Computed values

## Y4InGaO (space group Cmcm)
DFT-r2SCAN results
cell volume per atom: 24.2 Å^3/atom

## Zn$_5$Ag$_5$Mg$_2$ (space group C2/m)
DFT-r2SCAN results
cell volume per atom: 16.1 Å^3/atom

## LaRb$_3$Br$_6$ (space group P2$_1$/c)
r2SCAN+rVV10 results
cell volume per atom: 39.6 Å^3/atom

## BaLi$_2$GeTe$_3$S (space group Cm)
r2SCAN+rVV10 results
cell volume per atom: 29.4 Å^3/atom

## CuYbGe (space group P6$_3$/mmc)
DFT-r2SCAN results
cell volume per atom: 19.1 Å^3/atom
experiment: CuYbGe (P63mc): volume = 18.04 Å³/atom (diffraction)

## ZnIr$_3$Ti$_2$ (space group P4/mmm)
DFT-r2SCAN results
cell volume per atom: 14.5 Å^3/atom

## CsBiMo2O8 (space group P-3)
DFT-r2SCAN results
cell volume per atom: 21.8 Å^3/atom

## Tm$_2$NdK$_3$S$_6$ (space group C2/m)
r2SCAN+rVV10 results
cell volume per atom: 25.6 Å^3/atom

## NiCu$_2$GeO$_4$ (space group P2/m)
r2SCAN+U results
cell volume per atom: 10.8 Å^3/atom

## KMg$_3$AlSi$_3$O$_{12}$H$_2$ (space group P1)
DFT-r2SCAN results
cell volume per atom: 11.3 Å^3/atom

## C$_{16}$H$_{10}$N$_4$O$_8$Zn$_2$ (space group P2$_1$/c)
r2SCAN+rVV10 results
cell volume per atom: 10.7 Å^3/atom

## Ir$_2$RhNiLa$_6$ (space group R3)
DFT-r2SCAN results
cell volume per atom: 29.4 Å^3/atom

## PtRaH$_6$ (space group R-3m)
DFT-r2SCAN results
cell volume per atom: 12.9 Å^3/atom

## Au$_2$Cs$_4$Te (space group I-42d)
DFT-r2SCAN results
cell volume per atom: 47.6 Å^3/atom

## Pt$_2$Rh$_9$Ni (space group P4/mmm)
DFT-r2SCAN results
cell volume per atom: 13.8 Å^3/atom

## PuPbNa$_2$Te$_4$ (space group P2/m)
r2SCAN+rVV10 results
cell volume per atom: 32.5 Å^3/atom

## BaSn(PO4)2 (space group P-3)
DFT-r2SCAN results
cell volume per atom: 13.7 Å^3/atom
experiment: BaSn(PO4)2 (C2/m): volume = 14.13 Å³/atom (293 K, diffraction)

## C$_{22}$H$_{12}$N$_4$ (space group P-1)
r2SCAN+rVV10 results
cell volume per atom: 10.3 Å^3/atom
experiment: volume = 10.80 Å³/atom (100 K, diffraction)

## NpY$_2$Na$_3$S$_6$ (space group C2/m)
DFT-r2SCAN results
cell volume per atom: 23.2 Å^3/atom

## Rb2CuAsCl6 (space group Fm-3m)
r2SCAN+rVV10 results
cell volume per atom: 24.5 Å^3/atom

## Ag$_2$SrSiSe$_2$S$_2$ (space group C2)
DFT-r2SCAN results
cell volume per atom: 23.6 Å^3/atom

## AgFeY$_3$ (space group P2$_1$/m)
DFT-r2SCAN results
cell volume per atom: 25.4 Å^3/atom

## C7H6S4 (space group P21/c)
r2SCAN+rVV10 results
cell volume per atom: 12.4 Å^3/atom

## Mn$_2$Ca$_3$Ge$_3$O$_{12}$ garnet (space group I4$_1$/a)
r2SCAN+U results
cell volume per atom: 11.7 Å^3/atom
experiment: volume = 11.68 Å³/atom (diffraction)